Sr4TiCr6O16 [#217]
functional: PBE+U
largest local spin magnetic moment μ_spin: 2.780 Bohr magnetons

Li2NbAsO6 [#146]
functional: MACE-MPA-0 (machine-learned potential)
mean atomic volume: 10.8 Å^3/atom

rutile SnO2 [P42/mnm], +1.5% biaxial strain in the (001) plane
functional: PET-OMat-S (machine-learned potential)
mean atomic volume: 12.9 Å^3/atom
measured: unstrained SnO2 (P42/mnm): volume = 11.92 Å³/atom (diffraction)

Sb2STe2 [#160]
functional: GW (G0W0@PBE)
computed direct band gap: 0.610 eV

Pd2Ag7Cu3Sn4 [Pm], -2.4% uniaxial strain along [001]
functional: DFT (PBEsol)
remark: doubtful
strain-induced change in total energy: 2.776 meV per atom

α-GaPO4 [#152]
functional: DFT-LDA
remark: doubtful
hole conductivity effective mass (directional harmonic mean): 3.422 mₑ

Ta2NbC3 [#187], -3% [0001] uniaxial strain, lateral dimensions fixed
functional: r2SCAN meta-GGA
remark: doubtful: the k-mesh, or the interpolation on it, may be too coarse
strain-induced change in total energy: 25.54 meV per atom
uniaxial tensile stress (negative in compression): -22.82 GPa

GaAlNSb [#25]
functional: PET-MAD-S 1.6 (machine-learned potential)
remark: without LO-TO splitting
highest-frequency Γ mode without LO–TO splitting: 736 1/cm

VMo2N3 [P-6m2]
functional: DFT (PBEsol)
mean atomic volume: 9.4 Å^3/atom

BGaAlP3 [Imm2]
functional: DFT (PBE)
computed direct band gap: 0.837 eV

Au2AgSn3 [#167]
functional: DFT (PBEsol)
bulk modulus B_0: 85 GPa

Ru3Ir [#25], (010) plane strained biaxially by -0.75%
functional: PET-MAD-S 1.6 (machine-learned potential)
mean atomic volume: 13.6 Å^3/atom

PbSe, isolated sheet, uniaxial strain ε_yy = +1%, y in-plane and ⊥ shortest lattice vector
functional: HSE06 hybrid DFT
computed energy band gap: 1.59 eV

Sn2SbNbO6 [#38]
functional: DFT (PBE)
average electron effective mass: 0.39 mₑ

ScTi3C4 [#65], (010) plane strained biaxially by -3%
functional: DFT (PBE)
mean atomic volume: 10.3 Å^3/atom

Sr3HfTi2O9 [#123]
functional: HSEsol
computed direct band gap: 3.509 eV